First-principles data

Crystal, Symmetry, Case, Method, Remark, Average volume per atom [Å³ per atom], experiment
CGe3Si6, Imm2, -, GFN1-xTB (tight binding), -, 20.5, -
ZrSi5N8, R-3m, -, PET-MAD-S 1.6+D3(BJ) (machine-learned potential), -, 9.1, -
MgCd2SbClI2, Pm, -, HSE06, -, 38.5, -
GeSi3, P2/m, -, PET-OMat-S (machine-learned potential), -, 21.1, -
CoBiTe, Pmn2_1, -, SevenNet-0 (machine-learned potential), doubtful: it relaxed to a cell whose proportions differ from the given one's by over 8%, 22.6, -
ordered Zn0.2Hg0.8Te, R3m, -, HSE06, -, 34.0, -
TlTeH, P-1, -0.8% isotropic strain within the (100) plane, LDA, -, 25.6, -
La2FeAlO6, I4/m, -1.5% isotropic strain within the (001) plane, HSE06, not the ground state, 11.2, -
BaV2F6, P-31m, -, r2SCAN+D3(BJ)-ATM, not the ground state, 16.1, -
Al3InPAsSb2, Cm, -, r2SCAN, -, 26.7, -
AgAl2O3Cl, Cm, -, PBEsol, -, 14.4, -
MgSbO2F, P2_1/m, "ε_[001] = +1%, uniaxial", vdW-DF, -, 15.1, -
Mg2Mn2S3Te, Pm, -, PBEsol, -, 20.0, -
antifluorite magnesium silicide, -, "ε_[001] = -1.2%, uniaxial", r2SCANh, -, 20.9, unstrained Mg2Si (Fm-3m): volume = 21.34 Å³/atom (diffraction)
NS2O, P-1, at 8 GPa, r2SCAN+D3(BJ), -, 13.9, -
NbW4VC6, P-6m2, -, PET-OMat-S (machine-learned potential), -, 10.6, -
sodium gallate, I-42d, -, PBEsol, -, 12.9, NaGaO2 (Pna21): volume = 13.12 Å³/atom (diffraction)
TaHfMo2P4, Amm2, -, r2SCAN, -, 15.6, -
Ta3C2As, P63/mmc, -, PBEsol, -, 12.8, -
Hf3TiIn, Imm2, -, r2SCAN, -, 21.1, -
BaSrSi, F-43m, -, r2SCAN, -, 40.1, -
potassium hexafluoroarsenate, R-3, "ε_[0001] = -3%, uniaxial", LDA, -, 12.1, "unstrained KAsF6 (R-3): volume = 14.17 Å³/atom (291 K, diffraction)"
Ra2LaMoO6, Fm-3m, -1% isotropic strain within the (001) plane, PET-MAD-S 1.6 (machine-learned potential), -, 16.2, -
TaIr2Cu, P4/mmm, -, SevenNet-l3i5 (machine-learned potential), -, 14.8, -
CaAgGa2Ge, I4mm, -, r2SCAN, -, 20.3, -
NiAs-type magnesium selenide, -, -1.5% isotropic strain within the (0001) plane, r2SCAN, -, 20.0, -
Sc6In4AlGa, I4/mmm, -, rMS-RPBEl, -, 21.6, -
bixbyite indium oxide, -, +1.5% isotropic strain within the (111) plane, PET-MAD-S 1.6+D3(BJ) (machine-learned potential), -, 13.2, unstrained In2O3 (Ia-3): volume = 12.94 Å³/atom (diffraction)
double perovskite Ba2ErTaO6, -, -, PBEsol, -, 14.8, -
FrNS3, R3m, -, PET-MAD-S 1.6 (machine-learned potential), -, 30.4, -
ordered SnS1.5Se0.5, P-1, -0.8% isotropic strain within the (100) plane, r2SCAN+D3(BJ), -, 23.9, -
Ti3SnH, Pm-3m, -, LDA, -, 13.6, -